First-principles data

According to GGA-PBEsol, EuBe13 in Fm-3c has a plasma frequency of the majority-spin carriers of 1.9 eV, a majority-spin electronic density of states N_↑(EF) of 0.15 per eV per atom, an electron-phonon coupling strength in the majority-spin channel of 0.15, a majority-spin transport electron-phonon coupling constant of 0.17, a Drude plasma energy ħω_p in the minority-spin channel of 2.2 eV and a density of states at the Fermi energy in the minority spin channel of 0.061 per eV per atom. At the r²SCAN level, TiNbP in Pnma shows a plasma frequency of 2.8 eV, a root mean square electron velocity on the Fermi surface of 0.38 ×10⁶ m/s, a spin-summed density of states at the Fermi energy of 0.31 per eV per atom, an electron–phonon coupling constant λ of 0.24, an electron-phonon coupling parameter for transport of 0.24 and a phonon energy ħω where cumulative λtr(ω) reaches λtr/2 of 24 meV. According to r²SCAN, In4As3S in I-42m has a plasma frequency of 3.4 eV, a root mean square electron velocity on the Fermi surface of 0.71 ×10⁶ m/s, a spin-summed density of states at the Fermi energy of 0.25 per eV per atom, an electron–phonon coupling constant λ of 0.43, an electron-phonon coupling parameter for transport of 0.44 and a phonon energy ħω where cumulative λtr(ω) reaches λtr/2 of 7.3 meV. According to r²SCAN, SrGaSi in P-6m2 has a plasma frequency of 4.1 eV, a root mean square electron velocity on the Fermi surface of 0.69 ×10⁶ m/s, a spin-summed density of states at the Fermi energy of 0.33 per eV per atom, an electron–phonon coupling constant λ of 3.78, an electron-phonon coupling parameter for transport of 3.42 and a phonon energy ħω where cumulative λtr(ω) reaches λtr/2 of 2.1 meV. According to r²SCAN, SrAlSi in P-6m2 has a plasma frequency of 4.0 eV, a root mean square electron velocity on the Fermi surface of 0.63 ×10⁶ m/s, a spin-summed density of states at the Fermi energy of 0.39 per eV per atom, an electron–phonon coupling constant λ of 0.74, an electron-phonon coupling parameter for transport of 0.71 and a phonon energy ħω where cumulative λtr(ω) reaches λtr/2 of 13 meV. According to r²SCAN, L21 ScNi2In has a plasma frequency of 5.4 eV, a root mean square electron velocity on the Fermi surface of 0.53 ×10⁶ m/s, a logarithmic moment ωln of the Eliashberg function of 13 meV, a ħω̄_2 of 16 meV, a λ⟨(ħω)²⟩ of 83 meV² and a median phonon energy weighted by α²F(ω)/ω of 14 meV. According to PBEsol with spin–orbit coupling, Li2AgSn in F-43m has a plasma frequency of 6.5 eV, a root mean square electron velocity on the Fermi surface of 1.02 ×10⁶ m/s, a logarithmic moment ωln of the Eliashberg function of 13 meV, a ħω̄_2 of 22 meV, a λ⟨(ħω)²⟩ of 160 meV² and a median phonon energy weighted by α²F(ω)/ω of 14 meV. At the r²SCAN level, ErNiGa4 in Cmcm shows a plasma frequency along the a axis of 5.7 eV, a plasma frequency along the b axis of 3.7 eV and an ωp (E ∥ c) of 5.1 eV. At the r²SCAN level, LaPdGa6 in P4/mmm shows a plasma frequency along the a axis of 5.2 eV and an ωp (E ∥ c) of 3.5 eV. According to GGA-PBEsol, Sc5Co4Si10 in P4/mbm has a plasma frequency of 2.9 eV, a root mean square electron velocity on the Fermi surface of 0.33 ×10⁶ m/s, a logarithmic moment ωln of the Eliashberg function of 19 meV, a ħω̄_2 of 24 meV, a λ⟨(ħω)²⟩ of 310 meV² and a median phonon energy weighted by α²F(ω)/ω of 20 meV. According to r²SCAN, Nb8Ge in Fmmm has a plasma frequency of 3.6 eV, a root mean square electron velocity on the Fermi surface of 0.34 ×10⁶ m/s, a logarithmic moment ωln of the Eliashberg function of 14 meV, a ħω̄_2 of 17 meV, a λ⟨(ħω)²⟩ of 230 meV² and a median phonon energy weighted by α²F(ω)/ω of 15 meV. According to r²SCAN, B1 InAs has a plasma frequency of 6.8 eV, a root mean square electron velocity on the Fermi surface of 0.85 ×10⁶ m/s, a logarithmic moment ωln of the Eliashberg function of 9.8 meV, a ħω̄_2 of 11 meV, a λ⟨(ħω)²⟩ of 150 meV² and a median phonon energy weighted by α²F(ω)/ω of 9.8 meV. At the r²SCAN level, MgPd5Zn2 in I4/mmm shows a plasma frequency of 4.1 eV, a root mean square electron velocity on the Fermi surface of 0.73 ×10⁶ m/s, a logarithmic moment ωln of the Eliashberg function of 13 meV, a ħω̄_2 of 17 meV, a λ⟨(ħω)²⟩ of 29 meV² and a median phonon energy weighted by α²F(ω)/ω of 14 meV. Experimentally, SnAs (Fm-3m) has an electron–phonon coupling constant of 0.7 (NaCl-type (rock salt), by McMillan's formula, heat capacity with McMillan formula). At the PBEsol with spin–orbit coupling level, rock salt SnAs shows a plasma frequency of 8.9 eV, a root mean square electron velocity on the Fermi surface of 1.48 ×10⁶ m/s, a spin-summed density of states at the Fermi energy of 0.32 per eV per atom, an electron–phonon coupling constant λ of 0.47, an electron-phonon coupling parameter for transport of 0.52 and a phonon energy ħω where cumulative λtr(ω) reaches λtr/2 of 16 meV. At the r²SCAN level, IrAl4Ge in I41/amd shows a plasma frequency along the a axis of 5.0 eV and an ωp (E ∥ c) of 5.0 eV. According to PBEsol with spin–orbit coupling, Hf2S in P63/mmc has a plasma frequency of 3.1 eV, a root mean square electron velocity on the Fermi surface of 0.38 ×10⁶ m/s, a logarithmic moment ωln of the Eliashberg function of 15 meV, a ħω̄_2 of 20 meV, a λ⟨(ħω)²⟩ of 130 meV² and a median phonon energy weighted by α²F(ω)/ω of 14 meV.